When davemaoite (CaSiO3) (space group #221) is calculated with rigid-ion Morse (force field), the mean atomic volume is 9.7 Å³/atom. Experimentally, CaSiO3 (P-1) has a volume of 12.56 Å³/atom (diffraction).
When a neutral Pt monovacancy in Mg3Pt2PdGa3 (space group #157) (27 atoms/cell) is calculated with HSE12s, the DOS within ~0.4 eV of EF is 0.283 states/eV per atom.
When Ga-site In (site 3 of 3) in La2IrPt3Ga4 (space group #21) (1 in every 12 substituted) is calculated with hybrid DFT (HSE06), the DOS within ~0.4 eV of EF is 0.463 states/eV per atom.
When Ag6ZrSnSe8 (space group Amm2) is calculated with hybrid DFT (HSE06), the E_f is -0.37 eV per atom.